Compound & Space group & System & Method & Remark & Result & measured \\
\hline
monoclinic MgGeO3 & #12 & +3% biaxial strain in the (001) plane, other dimensions held & PBE & - & CBM effective mass 0.29 mₑ & - \\
PbWS4 & I41/a & - & PET-OMAD-S (machine-learned potential) & - & V/N 24.5 Å³/atom & - \\
wurtzite AlSb & #186 & +2.25% biaxial strain in the (0001) plane & AM05 & - & calculated bandgap 0.65 eV & unstrained AlSb (sphalerite, F-43m): band gap 1.6 eV (298 K) \\
orthorhombic IrPtSi2 & #31 & +0.5% uniaxial strain along [100] & PET-OMAD-S (machine-learned potential) & - & E_strained − E_unstrained 0.145 meV/atom; σ (uniaxial, tension positive) 0.651 GPa & - \\
tetragonal NiSi3P4 & #121 & at 6 GPa & PBE & - & V/N 16.8 Å³/atom & NiSi3P4 (I-42m) at ambient pressure: volume 17.22 Å³/atom (diffraction) \\
trigonal Te & #152 & - & LDA & without LO-TO splitting & top zone-centre optical mode 126 1/cm & highest zone-centre phonon 144 cm⁻¹ (crystalline tellurium (helical chains), Raman spectroscopy) \\
rhombohedral CdTiN2 & #166 & - & PBEsol & - & CBM effective mass 1.19 mₑ & - \\
ZnO & - & - & MACE-MPA-0+D3(BJ) (machine-learned potential) & - & V/N 12.2 Å³/atom & volume 11.90 Å³/atom (293 K, diffraction) \\
rutile-type ZrO2 & - & - & LDA & - & energy relative to the fluorite phase 66.94 meV/atom & - \\
monoclinic Rb2Au2I5Cl & #8 & -3% biaxial strain in the (100) plane & PBEsol & - & V/N 35.7 Å³/atom & - \\
ZnSnN2 & Pmc21 & - & r2SCAN & - & crystallographic density D_x 6.530 g/cc; average nearest-neighbour interatomic distance 2.049 angstrom & - \\
rhombohedral AgScS2 & #160 & - & PBEsol & - & calculated bandgap 1.01 eV & - \\
cubic CuIn2 & #225 & on the lattice of AuIn2 & PBEsol & without LO-TO splitting & top zone-centre optical mode 114 1/cm & - \\
ReSTe & P-6m2 & - & PBE+D3(BJ) & - & single-crystal elastic constant C33 69.41 GPa; single-crystal elastic constant C44 26.75 GPa; Hill-averaged Poisson ratio 0.299 & - \\
orthorhombic HfZrTi2O8 & #21 & - & PET-MAD-S 1.6 (machine-learned potential) & - & V/N 12.8 Å³/atom & - \\
Sn4GeSi7 & Cm & +1% uniaxial strain along [010] & LDA & - & V/N 23.9 Å³/atom & - \\
orthorhombic InOF & #70 & +6.75% shear strain between [100] and [010] & vdW-DF-C09 & - & E_strained − E_unstrained 12.50 meV/atom; shear stress 4.604 GPa & - \\
W2NbS3Se3 & - & two-dimensional structure & PBE & - & density of states N(E) averaged over approximately E_F ± 0.2 eV 0.396 states/eV per atom & - \\
cubic ScSe & #225 & on the lattice of ScS & PBEsol & - & average nearest-neighbour interatomic distance 2.572 angstrom; Se-site bond length averaged over the 6 nearest neighbours 2.572 angstrom & - \\
MgZn3S4 & R-3m & - & r2SCAN & - & formation enthalpy -0.93 eV/atom & - \\
orthorhombic W2MoS9 & #65 & at 1.5 GPa & PBE & - & V/N 27.5 Å³/atom & - \\
orthorhombic InGaAs2 & #25 & - & LDA & - & energy relative to the Pmn21 ordering 6.991 meV/atom & - \\
monoclinic YSc2In3N6 & #12 & - & PBEsol & - & a 10.37 angstrom; b lattice parameter 4.633 angstrom; length of lattice vector c 6.549 angstrom; crystallographic density D_x 6.770 g/cc; average nearest-neighbour interatomic distance 2.258 angstrom; cell angle beta (conventional cell) 108.8 ° & - \\
rhombohedral Co3Sn2Te2 & #166 & - & PBEsol & - & V/N 17.9 Å³/atom & - \\
alpha-Co & - & -0.8% biaxial strain in the (0001) plane & MEAM (force field) & - & V/N 10.9 Å³/atom & unstrained Co (P63/mmc): volume 11.07 Å³/atom (diffraction) \\
tetragonal AgCuSn & #107 & at 16 GPa & PBEsol & - & V/N 15.3 Å³/atom & - \\
mawbyite (H2PbFe2As2O10) & - & spins alternating (110) planes & r2SCAN & doubtful: it includes the strain energy of another functional's geometry & ΔE relative to the FM-initialized calculation -60.22 meV per Fe atom & - \\
PtNi3Ti2Si2 & Pm & +2.4% uniaxial strain along [001] & PBE & - & density of states N(E) averaged over approximately E_F ± 0.2 eV 0.462 states/eV per atom; E_strained − E_unstrained 2.459 meV/atom; σ (uniaxial, tension positive) 2.786 GPa & - \\
rhombohedral PbSnSTe & #160 & +2.4% biaxial strain in the (11-20) plane & revPBE & - & V/N 32.5 Å³/atom & - \\
InGaAlN3 & P3m1 & +1.2% uniaxial strain along [11-20] & PBEsol & - & CBM effective mass 0.15 mₑ & - \\
hexagonal Ti6GaPb & #187 & at 4 GPa & r2SCAN+SOC & doubtful & density of states N(E) averaged over approximately E_F ± 0.2 eV 0.713 states/eV per atom & - \\
tetragonal Na4MgAu & #97 & - & WC & - & V/N 27.7 Å³/atom & - \\